With r2SCAN, we obtain for orthorhombic AgAuIn4 (No. 40) a heat of formation of -0.08 eV atom⁻¹.

With r2SCAN, we obtain for RbAg3I6 (Cmmm) a density of states within about 0.2 eV of the Fermi energy of 0.375 states/eV per atom.

Calculations on tetragonal PdAu8 (No. 139) with MACE-MPA-0 (machine-learned potential) yield a heat of formation of -0.04 eV atom⁻¹.

Calculations on rhombohedral Nb3CrC3 (No. 160) (biaxial ε∥ = +1.5%, (0001) plane) with PET-MAD-S 1.6 (machine-learned potential) yield a ΔE vs. the undeformed cell of 6.480 meV per atom and an average in-plane normal stress (+ tensile, − compressive) of 5.798 GPa.

With OFR2, we obtain for tetragonal In2AlSb3 (No. 139) (uniaxially strained by -3% along [110]) a density of states within about 0.2 eV of the Fermi energy of 0.568 states/eV per atom.

Calculations on tetragonal Mg2CuAlSe4 (No. 121) with vdW-DF yield a bulk modulus B0 of 47 GPa.

Calculations on Mg3Zn3S4Se2 (P3m1) with HSE06 yield an average electron effective mass of 0.21 mₑ.

With GFN1-xTB (tight binding), we obtain for tetragonal Ga3Al2As5 (No. 119) (biaxial ε∥ = -1%, (001) plane) a ΔE vs. the undeformed cell of 1.168 meV per atom and an average in-plane normal stress (+ tensile, − compressive) of -0.834 GPa.

Calculations on trigonal strontium metaniobate (No. 162) (biaxial ε∥ = -1.6%, (0001) plane) with r2SCAN yield a calculated Eg of 4.26 eV. Experiment gives unstrained SrNb2O6 (P21/c) a band gap of 4.18 eV (powder, UV-vis diffuse reflectance absorption edge).

With PBEsol, we obtain for tetragonal IrWO4 (No. 109) a calculated Eg of 0.00 eV.

With r2SCAN+SOC, we obtain for triclinic FrCs3H4O4 (No. 1) (P1 configuration, 40% heteroatomic pairs) (remark: doubtful: it includes the strain energy of another functional's geometry) an energy per atom referenced to the P1-ordered phase with 50% unlike pairs of -0.249 meV per atom.

Calculations on monoclinic ScInO3 (No. 10) with BLYP yield a calculated Eg of 1.51 eV.

Calculations on LiNbO3-type magnesium metatitanate (biaxial ε∥ = -1%, (0001) plane) with DD-RSH-CAM yield a calculated minimum vertical band gap of 6.900 eV. In the lab, unstrained MgTiO3 (geikielite, R-3) shows a band gap of 3.7 eV.

With r2SCAN+rVV10+SOC, we obtain for trigonal MnN2O2 (No. 164) a magnetization M of 0.60 μ_B/atom.

Calculations on Ti2S2SeTe (Cm) (at 1 GPa) with rev-vdW-DF2 yield an a of 13.46 Å, a lattice constant b of 3.447 Å, a lattice constant c of 6.062 Å, a crystal density of 4.813 g/cc, a ⟨dNN⟩ of 2.484 Å and an average of the 6 shortest interatomic distances from the Ti site of 2.536 Å.

With MACE-MPA-0 (machine-learned potential), we obtain for HfV2C2 (Immm) a min. optical phonon freq. at Γ (imag. as negative) of 133.2 cm^-1.

With HSE06, we obtain for Ge4SSe2Te (Pm) a calculated minimum vertical band gap of 1.173 eV.

With rev-vdW-DF2, we obtain for monoclinic TaV2S3Se3 (No. 8) a magnetization M of 0.24 μ_B/atom.

Calculations on tetragonal Fe3Pt (No. 123) with RPA@PBEsol (remark: doubtful: it includes the strain energy of another functional's geometry) yield a heat of formation of -0.16 eV atom⁻¹.

Calculations on hexagonal CaCuAs (No. 187) with PBEsol yield a bulk modulus B0 of 72 GPa.

Calculations on triclinic SnSeTe (No. 1) with rev-vdW-DF2 yield a volume of 28.2 Å3/atom.

Calculations on Pb5CdSn2Te8 (Cm) with PBEsol (remark: doubtful) yield an average electron effective mass of 0.13 mₑ.

With PBEsol, we obtain for rhombohedral PbHg6Te7 (No. 160) a heat of formation of -0.11 eV atom⁻¹.

Calculations on cubic Zn4GeSb3 (No. 221) with HSE06 yield a volume of 21.4 Å3/atom.